ZrMn6GaPb5 (space group P-6m2, #187) was studied in HSE06 (remark: not the ground state), where its net magnetic moment equals 1.83 μB/atom.
PbIrF6 (space group R-3) was studied in HLE17, where its net magnetic moment equals 0.12 μB/atom.
Within HSE06, CoPt2Cu3 (space group Pmmm, #47) (under biaxial strain of +1.5% in the (001) plane) is found to have a net magnetic moment of 0.44 μB/atom.
Within AM05, MnNi3Ga2 (space group P-3m1, #164) (120° spin spiral) is found to have a net magnetic moment of 0.00 μB/atom.
Within r2SCAN, Mn4Fe3Ni (space group Fmmm, #69) is found to have a net magnetic moment of 1.70 μB/atom.
Within WC, Sc2CoGa (space group P4/mmm, #123) is found to have a net magnetic moment of 0.14 μB/atom.
MoRu6Co3 (space group P3m1, #156) (under biaxial strain of +3% in the (10-10) plane) was studied in HSE06 (remark: doubtful: the cells may be in different spin or electronic states, so their differences needn't come from the stated change), where its net magnetic moment equals 0.67 μB/atom.
Within PBEsol, SrCoGaO6 (space group P312, #149) (remark: doubtful: two programs disagree under PBEsol) is found to have a net magnetic moment of 0.44 μB/atom.
FeNiAs (space group P-62m, #189) (120° spin configuration) was studied in PBEsol, where its net magnetic moment equals 0.00 μB/atom.
Within HSE06, Ce2O2Te (space group I4/mmm) is found to have a net magnetic moment of 0.40 μB/atom.
LiLa2FeO6 (space group R-3) (+1.5% uniaxial strain along [0001], other dimensions held) was studied in LDA+U (remark: not the ground state), where its net magnetic moment equals 0.30 μB/atom.
LaCoGe (space group P4/nmm, #129) (in the ferromagnetic phase) was studied in HISS, where its net magnetic moment equals 0.64 μB/atom.
MnNiZn6 (space group I4/mmm, #139) (under an applied pressure of 6 GPa) was studied in PBEsol, where its net magnetic moment equals 0.00 μB/atom.
Within LAK, Mn4NiAl5 (space group P4/mmm, #123) is found to have a net magnetic moment of 1.11 μB/atom. Experimentally, Ni0.2Mn0.8Al (alloy, Pm-3m) has a saturation moment per atom of 0.62 μB (4 K, vibrating sample magnetometry).
Within r2SCAN, TiNiSn (titanium nickel tin) (space group F-43m, #216) (in the ZrNiSn lattice) is found to have a net magnetic moment of 0.00 μB/atom.
Within r2SCAN, BaCaMnO4 (space group I4mm, #107) ([001] axis strained uniaxially by +1%) is found to have a net magnetic moment of 0.00 μB/atom.
Within r2SCAN, CrPt6Sn (space group P4/mmm, #123) (in the CrRh6Sn lattice) is found to have a net magnetic moment of 0.40 μB/atom.
Within AM05, HfFeNi6 (space group P4/mmm, #123) ([001] axis strained uniaxially by +1%) is found to have a net magnetic moment of 0.57 μB/atom.
Within PBEsol, Y3Ni2MnAl3 (space group P-62m) (-0.75% biaxial strain in the (0001) plane) is found to have a net magnetic moment of 0.33 μB/atom.
NbFe2Co8 (space group C2/m, #12) was studied in PBEsol, where its net magnetic moment equals 1.28 μB/atom.
Within HSE06, VMo2TaSe8 (space group P3m1) (-0.75% uniaxial strain along [11-20]) is found to have a net magnetic moment of 0.13 μB/atom.
HfFe2Pd9 (space group P4/mmm, #123) (under biaxial strain of +1% in the (110) plane) was studied in r2SCAN, where its net magnetic moment equals 0.75 μB/atom.
Within LDA, ScFe6Ge4 (space group R-3m) (spins parallel) is found to have a net magnetic moment of 0.76 μB/atom.
Within PBEsol+SOC, PtMn (space group P4/mmm) (+1.5% uniaxial strain along [100]) is found to have a net magnetic moment of 0.00 μB/atom.
Within r2SCAN, Na2PdNiO4 (space group P2/m, #10) (↑↑↓) is found to have a net magnetic moment of 0.08 μB/atom.
Within LDA, MnCdAl2 (space group I4/mmm, #139) (remark: not the ground state) is found to have a net magnetic moment of 0.26 μB/atom.
Within HSE06, Heusler MnCo2Si (space group Fm-3m) is found to have a net magnetic moment of 1.26 μB/atom. In the lab, it shows a saturation moment per atom of 1.25 μB (L2_1 Heusler).
Sr2NiO3I (space group P4/nmm, #129) was studied in HSE06, where its net magnetic moment equals 0.14 μB/atom.
Ag2Sb2MnSe6 (space group C2/m, #12) was studied in r2SCAN+rVV10, where its net magnetic moment equals 0.38 μB/atom.
ordered PuIn0.5Ga0.5 (space group P4/mmm, #123) was studied in LDA, where its net magnetic moment equals 0.00 μB/atom.
Within r2SCAN, Nb3Co2Cu2 (space group I4/mmm, #139) (under an applied pressure of 3 GPa) (remark: doubtful: two programs disagree under PBEsol) is found to have a net magnetic moment of 0.26 μB/atom.
Within PBEsol, Mn3O (space group P6_322, #182) (remark: not the ground state) is found to have a net magnetic moment of 0.87 μB/atom.